| Formula | Space group | experiment | Method | Average volume per atom [A^3/atom] |
|---|---|---|---|---|
| Ni3Pt | Cmmm, no. 65 | - | EAM (force field) | 11.5 |
| Nb4Ta2O15 | Cm, no. 8 | - | r2SCAN meta-GGA | 12.9 |
| omega-phase hafnium metal | - | Hf (P63/mmc): volume 22.38 Å³/atom (diffraction) | PET-OMAD-S (machine-learned potential) | 21.5 |
| ordered Si0.5Sn0.125Ge0.375 | P-43m, no. 215 | - | PET-OMat-S (machine-learned potential) | 23.4 |
| Al2GaP2As | Imm2, no. 44 | - | r2SCAN meta-GGA | 21.2 |
| ordered Zn0.25Cd0.25Hg0.5S | P-42m, no. 111 | - | Stillinger-Weber (force field) | 23.7 |
| PdSn3Cd4Li8 | Pm-3m, no. 221 | - | DFT (PBEsol) | 17.1 |
| ScGe2SbSe5 | P3m1, no. 156 | - | DFT-LDA | 23.2 |
| AlSc4N5 | I4/m | - | DFT (PBEsol) | 10.6 |
| ordered Ga0.5Al0.5N | Pmn2_1, no. 31 | - | rSCAN | 10.9 |
| NiMn2Pt2CoFe2 | C2/m, no. 12 | - | MACE-MPA-0 (machine-learned potential) | 13.0 |
| Bi2O2Se | I4/mmm | volume 18.49 Å³/atom (diffraction) | SevenNet-0+D3(BJ) (machine-learned potential) | 18.4 |
| B1 lead monoselenide | - | volume 28.71 Å³/atom (diffraction) | r2SCAN meta-GGA | 29.5 |
| Pt2SiGe | Pmc21 | - | MACE-MPA-0 (machine-learned potential) | 16.0 |
| MgCdTe2 | R3m | - | revPBE | 36.4 |
| Ga5As3Sb2 | C2 | - | PET-OMAD-S+D3(BJ) (machine-learned potential) | 24.0 |